1. CsAgI$_2$ in Cmc2$_1$, #36, (010) slab: r2SCAN ionization potential 5.07 eV
2. Lu$_2$FeCoC$_2$ in P4$_2$/mcm, #132: r2SCAN formation energy -0.38 eV per atom
3. Y$_2$MgSe$_4$ in C2/m, #12: r2SCAN+rVV10 formation energy -1.97 eV per atom
4. La$_2$MgGeO$_6$ in Cc, #9: r2SCAN volume 11.8 Å³ per atom
5. Li$_2$Fe$_2$Ru$_2$O$_9$ in P3c1, #158, (01-11) slab: r2SCAN (remark: may be polar) surface energy 1.41 J/m²
6. MgNi3P2 in Pmmn: r2SCAN shear modulus 44 GPa, Young's modulus 121 GPa
7. stishovite (silicon(IV) oxide): r2SCAN+rVV10 bulk modulus 317 GPa [experimental value: bulk modulus = 305 GPa (stishovite)]
8. germanium(II) iodide in Fd-3m, #227: r2SCAN density 4.84 g/cm³, energy above competing phases -13 meV/atom, cohesive energy 2.44 eV/atom [experimental value: GeI2 (P-3m1): cohesive energy = 2.31 eV per atom (heats of formation)]
9. HfAl$_3$Si in Cmcm, #63: r2SCAN formation energy -0.20 eV per atom
10. Ni$_2$Ga$_2$O$_5$ in P2, #3: r2SCAN+U volume 9.9 Å³ per atom
11. CuHfVO$_5$ in P-1, #2: r2SCAN calculated band gap 0.23 eV
12. LaCo4Ru in Cmmm, (011) surface: PBEsol work function 3.71 eV
13. YZr$_2$NbFe$_8$ in P-4m2, #115: r2SCAN+rVV10 volume 14.8 Å³ per atom
14. NaSrGeRuO$_6$ in P4/nmm, #129: r2SCAN net magnetic moment 0.00 μB per atom
15. CaCr2Bi2 in I4/mmm: r2SCAN volume 25.0 Å³ per atom
16. Ca$_3$SiSe$_5$ in Pbcm, #57: r2SCAN density 3.62 g/cm³, energy above competing phases 41 meV/atom, cohesive energy 4.30 eV/atom
17. Co$_4$Ni$_5$ in I4/mmm, #139: r2SCAN volume 10.6 Å³ per atom
18. vanadium monohydride in I-4m2, #119, spin-restricted: r2SCAN density 5.49 g/cm³, cohesive energy 3.74 eV/atom, states at Fermi level 0.278 per eV per atom [experimental value: VH (phase not stated): density = 5.4 g/cm³]
19. Fe$_3$Zn$_3$As$_4$ in Pmm2, #25: r2SCAN+rVV10 largest atomic moment 3.04 μB, size of the spin polarisation at Fermi level 13 %
20. Bi3InTe6 in P2/m: r2SCAN+rVV10 net magnetic moment 0.00 μB per atom
21. Ca2CuTaO6 in P21/c, (10-1) surface: r2SCAN surface energy 1.45 J/m²
22. KCuNiF$_6$ in F-43m, #216: derived from the RPA on the spins' coupling (on r2SCAN+U's orbitals) lead of the best antiparallel order over parallel spins by the RPA 254 meV per magnetic atom
23. monoclinic samarium sesquioxide: r2SCANh formation energy -3.75 eV per atom [experimental value: formation enthalpy = -1823 kJ/mol, or -3.779 eV/atom (powder, 298.15 K, assessed combustion and solution calorimetry)]
24. Mn2VS3 in R-3m: r2SCAN+rVV10 density 4.30 g/cm³, energy above competing phases 16 meV/atom, cohesive energy 4.68 eV/atom
25. IrZn$_4$C$_3$ in P-3m1, #164: r2SCAN volume 13.5 Å³ per atom
26. MgB$_3$N$_3$Se in P-1, #2: derived from diffusion Monte Carlo on cohesion (with LDA's fixed nodes) and from the RPA on formation and cohesion (on r2SCAN's orbitals) shortfall of the RPA's cohesive energy 0.31 eV per atom
27. Ca$_4$TiO$_5$ in C2/m, #12: r2SCAN net magnetic moment 0.00 μB per atom
28. YNi$_3$Al$_4$O$_{12}$ in Im-3, #204: r2SCAN largest atomic moment 0.85 μB, magnetisation 0.20 T, lead of parallel spins over the best other order 1 meV per magnetic atom
29. Mo$_2$CoNiPt$_3$ in C2/m, #12: r2SCAN largest atomic moment 2.08 μB, size of the spin polarisation at Fermi level 12 %
30. VCo$_3$Be$_2$ in Pmma, #51: r2SCAN largest atomic moment 0.65 μB, magnetisation 0.00 T, size of the spin polarisation at Fermi level 0.00 %
31. Mg2FeInMo2O8 in Imm2: r2SCAN+U calculated band gap 1.75 eV
32. Ba$_3$RhNb$_4$O$_{15}$ in P4/mbm, #127: r2SCAN density 5.95 g/cm³, energy above competing phases 39 meV/atom, cohesive energy 6.30 eV/atom, states at Fermi level 0.03 per eV per atom